Formula & Symmetry & System & measured & Theory & Remark & Volume [Å³ per atom] \\
\hline
NbMoSi & Pnma & - & - & PBEsol & - & 15.2 \\
TiCu3 & Pm-3m & - & - & r2SCAN & - & 13.1 \\
C18H4Cl4P4S4 & P-1 & - & - & MACE-MPA-0+D3(BJ) (machine-learned potential) & - & 15.5 \\
MgHf4TiNi6 & Imm2 & (001) biaxial strain, ε = +0.5% & - & PBEsol & - & 15.0 \\
Cd3HgSe2Te2 & Amm2 & - & - & PBEsol & - & 31.3 \\
Y5Si2O12 & C2/m & - & - & BEEF-vdW & - & 12.5 \\
V2Se & P4/nmm & [001] axis strained uniaxially by +2.4% & - & rev-vdW-DF2 & - & 16.1 \\
C2H8BrNOGe & P-1 & at a pressure of 4.5 GPa & - & r2SCAN+rVV10 & - & 9.0 \\
BaAg2SnSe4 & I-42m & - & BaAg2SnSe4 (I222): volume 27.81 Å³/atom (298 K, diffraction) & PET-MAD-S 1.6 (machine-learned potential) & - & 28.4 \\
PuPt2 & Fd-3m & - & volume 18.53 Å³/atom (diffraction) & PBEsol & - & 18.3 \\
Ge2CdO2I2 & C2/m & - & - & rVV10 & - & 23.9 \\
TaRuNi4 & F-43m & - & - & r2SCAN & - & 12.0 \\
Sr2PbTiO6 & P4mm & - & - & MACE-MPA-0 (machine-learned potential) & doubtful: it relaxed to a cell whose proportions differ from the given one's by over 8% & 15.3 \\
PrAgAl3 & I4mm & +1.5% biaxial strain in the (100) plane & - & PET-OMat-S (machine-learned potential) & - & 21.2 \\
Co2Rh3Al3 & P4/mmm & - & - & r2SCAN & - & 12.9 \\
Pb4ZnS4Te & I4/m & - & - & r2SCAN & - & 26.3 \\
Hf3Sn & Pm-3m & - & - & PBEsol & - & 21.0 \\
Pb4S2SeTe & R-3m & ordered R-3m structure with 40% unlike-atom pairs & - & PBEsol & - & 28.1 \\
Zn4S2SeTe & P3m1 & - & - & PET-MAD-S 1.6 (machine-learned potential) & - & 22.5 \\
RbYbBr3 & Pm-3m & - & - & r2SCAN & - & 35.3 \\
Rh3Ni & R-3m & - & - & MACE-MPA-0 (machine-learned potential) & - & 13.5 \\
SrCaTe4 & P4/nbm & [110] axis strained uniaxially by +0.8% & - & r2SCAN & - & 33.6 \\
CSi3 & P-4m2 & - & - & PBEsol & - & 14.6 \\
infinite-layer SrCuO2 & P4/mmm & at a pressure of 2 GPa & - & HSE12s+SOC & - & 12.8 \\
Pb2CuWO6 & Fm-3m & - & - & PBEsol & - & 12.5 \\
Y2Zn2Cd & P4/mbm & - & - & PBEsol & - & 21.8 \\
Cs4BeAs2 & R-3m & - & - & SevenNet-0 (machine-learned potential) & - & 43.8 \\
stannite Cu2HgSnTe4 & - & (100) biaxial strain, ε = +3% & - & optPBE-vdW & - & 32.5 \\
AgBC4PN3 & R3m & [11-20] axis strained uniaxially by +1.2% & - & HSE06 & - & 20.9 \\
RbCo2O3 & R-3m & - & - & PBE+U & - & 15.5 \\
Ba2CaTaO6 & C2/m & (001) biaxial strain, ε = -0.5% & - & PBEsol & - & 15.0 \\
WMo2S2Te4 & P3m1 & - & - & r2SCAN+D3(BJ) & - & 23.3 \\